{"formula": "Al2 Ru1", "sg": "I4/mmm", "case": "(100) surface plane, 7.9 Å thick", "xc": "hybrid DFT (HSE06)", "calculated band-gap energy [eV]": 0.0, "lab value": "bulk Al2 Ru1 (Fddd): band gap 0.3 eV (polycrystal, 95% dense, Arrhenius fit of resistivity above 500 K)"}
{"formula": "wurtzite SiGe", "xc": "SCAN", "calculated band-gap energy [eV]": 0.7, "lab value": "Si0.5Ge0.5 (alloy, amorphous): optical gap 1.43 eV (film, hydrogenated a-Si,Ge:H, about 50 at.% Ge, magnetron sputtered, Tauc plot)"}